[MACE-MPA-0 (machine-learned potential)] AgNi₂Ga (No. 123): volume = 13.3 Å³/atom
[PBEsol] HfMoGe (No. 62), +1% biaxial strain in the (010) plane: volume = 16.9 Å³/atom
[PET-MAD-S 1.6 (machine-learned potential)] MgCdPb4S2Se4 (Cm): volume = 27.9 Å³/atom
[optB88-vdW] ZnSc₄Zr (No. 123): volume = 22.0 Å³/atom
[rev-vdW-DF2] 1T-PdSe2 (P-3m1), at 15 GPa: volume = 17.6 Å³/atom [observed: PdSe2 (Pbca) at ambient pressure: volume 21.20 Å³/atom (diffraction)]
[PBEsol] ZrO2 (P42/nmc): volume = 11.1 Å³/atom [observed: volume 11.16 Å³/atom (diffraction)]
[GAM] CdHgS2 (R3m): volume = 27.5 Å³/atom
[LDA] Nb₃W₅ (No. 229): volume = 15.9 Å³/atom